Calculated properties

Ni9IrZn2 (P4/mmm), 193Ir Mössbauer spectrum
functional: r2SCAN
quadrupole splitting ΔE_Q of Ir: -0.39 mm/s
principal EFG component V_zz at the Ir site: -2.54 ×10²¹ V/m²
EFG asymmetry parameter η at the Ir site: 0.00

H7 Rh2 Sr1 (Cmmm)
functional: r2SCAN
visible light transmission (VLT) through a 10 nm film: 45 %

RbK2CrF8 (P2/m)
functional: r²SCAN+U
m_e* along b: 10 m_0
effective electron mass in the a direction: 13 m_0

Bi12 Mn1 O20 (C2)
functional: r²SCAN+U
rms displacement u_rms of Bi along [100] at T = 298 K: 0.098 angstrom
√⟨u_b²⟩ of Bi at 298 K: 0.096 angstrom
rms displacement of Bi along c at 298 K: 0.097 angstrom
rms displacement u_rms of Mn along [100] at T = 298 K: 0.093 angstrom
√⟨u_b²⟩ of Mn at 298 K: 0.088 angstrom
rms displacement of Mn along c at 298 K: 0.086 angstrom

Co6GeB2 (Immm)
functional: r²SCAN + spin-orbit coupling
magnetic anisotropy constant K: 0.13 MJ/m³
magnetocrystalline energy: 0.012 meV per magnetic atom
μ₀H_K: 0.33 T
magnetic hardness parameter: 0.41
theoretical (BH)_max: 173 kJ/m³

Ca2 Eu1 O6 Sb1 (Pc)
functional: r2SCAN
electron occupation of the 5d subshell per europium atom: 1.2
centroid of the occupied Eu 5d PDOS (E_VBM = 0): -2.37 eV
electron occupation of the 4f subshell per europium atom: 6.2
centroid of the occupied Eu 4f PDOS (E_VBM = 0): -0.86 eV
electron occupation of the 5s subshell per antimony atom: 0.7
centroid of the occupied Sb 5s PDOS (E_VBM = 0): -7.21 eV

Ba1 La2 O5 Zn1 (I4/mcm)
functional: GW (G0W0 from r²SCAN)
calculated band gap: 5.13 eV
measured: optical gap = 4.7 eV (roughly, from a Tauc plot for an indirect gap, at an unstated temperature, by diffuse reflectance, on a powder)

Sc2S3-type ytterbium(III) selenide
functional: r²SCAN+rVV10
lowest plasmon energy ħω_pl: 16.06 eV
hyperbolic bandwidth: 0.00 eV